Computed values

Calculations on Bi₂TiAlO₆ (R3, rhombohedral) with r²SCAN yield a volume per atom of 12 A^3/atom.
Calculations on rutile SnO₂ (P4₂/mnm, tetragonal) (+1.6% uniaxial strain parallel to [001]) with LAK yield a volume per atom of 12 A^3/atom. In experiments on unstrained SnO2 (P42/mnm), the volume is 11.97 Å³/atom (diffraction).
Calculations on NiAs (Cmc2₁, orthorhombic) with vdW-DF2 (remark: doubtful) yield a volume per atom of 16 A^3/atom. In experiments on NiAs (Cmc21), the volume is 14.27 Å³/atom (diffraction).
Calculations on ordered Ge₀.₃₇₅Sn₀.₃₇₅Si₀.₂₅ (Cm, monoclinic) with GGA-PBE yield a volume per atom of 29 A^3/atom.